When the (11-20) surface of In3Al2P3As2 (space group R3m) (8.2 Å film) is calculated with PET-MAD-S 1.6 (machine-learned potential), the surface energy γ is 0.7 J/m^2.

We ran r²SCAN on AuCu3-type YIn3 (space group Pm-3m) and found that its a-axis length is 4.616 Å. In the lab, it shows a = 4.593 Å.

We ran GGA-PBEsol on InGaSb2 (space group P3m1) and found that its volume is 31 Å^3/atom.

When a neutral Hf vacancy defect (Vac_Hf) in tetragonal Rb2Hf2O5 (space group P4/mmm, No. 123) (calculated in a cell of 36 atoms) is calculated with r²SCAN (remark: doubtful), the total spin magnetic moment of the cell is 3.998 μ_B.